Computed values

## Ta4GeC2Sb2 in P63/mmc
r2SCAN meta-GGA results
net magnetic moment μ: 0.0 μ_B/atom

## monoclinic O4ThZr in #13
r2SCAN0 results
theoretical smallest direct band-gap energy Eg,dir: 7.30 eV
theoretical Eg^SOC: 7.14 eV
calculated density: 7.97 g/cc
energy relative to the most stable decomposition products: 42 meV per atom

## cubic BaInLaO6Si in #216
r2SCAN meta-GGA results
formation energy from the elements: -2.9 eV atom⁻¹

## rhombohedral Lu2Mg7 in #160
r2SCAN meta-GGA results
formation energy from the elements: 0.0 eV atom⁻¹

## Li2PbW2TeO12 in P2/c
r2SCAN+U results
cell volume per atom: 12 Å^3/atom

## monoclinic Ga5GeNi3Se12 in #8
r2SCAN+rVV10 results
cell volume per atom: 23 Å^3/atom

## monoclinic O4Y2 in #12
r2SCAN+rVV10 results
calculated density: 5.26 g/cc
energy relative to the most stable decomposition products: -16 meV per atom
crystal binding energy relative to isolated atoms: 6.64 eV atom⁻¹

## c-AsB
HSE06 hybrid DFT results
HSE06 bulk modulus: 146 GPa
G_HSE06: 139 GPa
modulus of elasticity (HSE06): 317 GPa
experimental value: bulk modulus = 148 GPa (cubic), shear modulus = 128 GPa (zincblende, single crystal, averaged), Young's modulus = 388 GPa (cubic, single crystal)

## monoclinic PdPt5 (001) surface in #12
r2SCAN meta-GGA results
surface energy σ: 1.7 J/m²

## Ca3MgO4 in I-43m
r2SCAN meta-GGA results
calculated density: 3.41 g/cc
energy relative to the most stable decomposition products: 71 meV per atom
crystal binding energy relative to isolated atoms: 5.50 eV atom⁻¹

## trigonal As2CsPa in #164
r2SCAN meta-GGA results
cell volume per atom: 34 Å^3/atom

## tetragonal O4RuSr in #88
r2SCAN meta-GGA results
average surface energy γ_avg of the Wulff particle: 0.53 J/m²
area fraction of the dominant facet family in the Wulff shape: 37 %
equilibrium morphology flatness: 1.41
elongation of the crystal's equilibrium form: 1
Wulff shape sphericity Ψ: 0.93
ΔEf (5 nm particle): -1.747 eV atom⁻¹

## rhombohedral AlCr3O6 in #148
r2SCAN meta-GGA results
maximum on-site magnetic moment: 2.39 Bohr magnetons
spontaneous magnetization: 0.00 T
E(lowest non-FM order) − E(FM): -6.5 meV per magnetic atom

## monoclinic ClF2Ga (100) surface in #12
r2SCAN+rVV10 results
ionization potential (semilocal DFT): 8.45 eV
EA (semi-local DFT): 3.92 eV

## LiGdAg3Ir3(SO4)8 in C2
HSE06 hybrid DFT results
theoretical band gap: 3.6 eV

## cubic Ge2KO12Sr3Ta2 in #224
r2SCAN meta-GGA results
cell volume per atom: 12 Å^3/atom

## BiZn7O3F13 in P21, (100) surface
band alignment in G0W0 (on r2SCAN's bands) results
remark: about 0.3 eV less on a face of like energy; a learned potential puts a cut that couldn't be used 0.06 J/m² lower
G0W0 ionization potential: 9.87 eV
EA (G0W0, most stable surface): 7.41 eV

## SnO in P4/ncc, (001) surface
r2SCAN+rVV10 results
surface energy σ: 0.1 J/m²

## orthorhombic ClGe3Sc2 in #63
r2SCAN+rVV10 results
net magnetic moment μ: 0.0 μ_B/atom

## Pb2MgNb2O10 in P21
HSE06 hybrid DFT results
theoretical smallest direct band-gap energy Eg,dir: 1.77 eV
theoretical Eg^SOC: 1.80 eV

## orthorhombic Ge2Ra3SeSi2 in #46
HSE06 hybrid DFT results
theoretical band gap: 1.2 eV

## orthorhombic Li10Mg3N10Zn7 (311) surface in #21
r2SCAN meta-GGA results
remark: may be polar
surface energy σ: 1.2 J/m²

## tetragonal Ga4Li2Mg5Te12 in #82
r2SCAN meta-GGA results
net magnetic moment μ: 0.0 μ_B/atom

## Mg2Zn5O7 in I4/mmm
HSE06 hybrid DFT results
theoretical smallest direct band-gap energy Eg,dir: 4.35 eV
calculated density: 6.00 g/cc
energy relative to the most stable decomposition products: 93 meV per atom

## trigonal AlAsCaCdSi in #156
HSE06 hybrid DFT results
theoretical band gap: 0.7 eV

## cubic GaIr in #198
r2SCAN meta-GGA results
cell volume per atom: 14 Å^3/atom
experimental value: GaIr (Pm-3m): volume = 13.55 Å³/atom (diffraction)

## LuSc2Ge3 in Cmcm
r2SCAN meta-GGA results
shear modulus μ: 63 GPa
Young's modulus: 154 GPa

## trigonal Co3Fe2Ga in #164
r2SCAN meta-GGA results
energy relative to the most stable decomposition products: 5 meV per atom

## HfSn2O6 in Pbcn
r2SCAN+rVV10 results
net magnetic moment μ: 0.0 μ_B/atom

## orthorhombic HfN3Sc2 in #71
r2SCAN meta-GGA results
shear modulus μ: 184 GPa
Young's modulus: 439 GPa

## rhombohedral CHfNTi in #160
DFT (PBEsol) results
net magnetic moment μ: 0.0 μ_B/atom

## tetragonal Ir4Sc5Si10 in #127
r2SCAN meta-GGA results
bulk modulus: 153 GPa